Simulation summary

formula; space group; system; functional; remark; highest Γ-point phonon frequency [cm^-1]; lab value
monoclinic ordered Sc0.5Ga0.25Al0.25N; C2/m; -; PET-OMat-S (machine-learned potential); without LO-TO splitting; 641; -
zinc blende ScN; F-43m; -; DFT-PBEsol; without LO-TO splitting; 502; ScN (Fm-3m): highest zone-centre phonon 340.7 cm⁻¹ (film, spectroscopic ellipsometry)
trigonal GaBP2; P3m1; -1% uniaxial strain parallel to [0001]; DFT-PBE; without LO-TO splitting; 708; -
trigonal PbHgSeTe; P3m1; -; DFT-PBE; without LO-TO splitting; 137; -
tetragonal La2O2Te; I4/mmm; -2% isotropic strain within the (001) plane; DFT-PBE; without LO-TO splitting; 429; -
delta-TiCu; -; +2.4% uniaxial strain parallel to [100]; DFT-PBEsol; without LO-TO splitting; 243; -
K2Ag2SeTe; P4mm; +2.4% uniaxial strain along [001]; DFT (r2SCAN); without LO-TO splitting; 141; -
tetragonal PtCu; P4/mmm; under an applied pressure of 9 GPa; PET-OMat-S (machine-learned potential); without LO-TO splitting; 246; -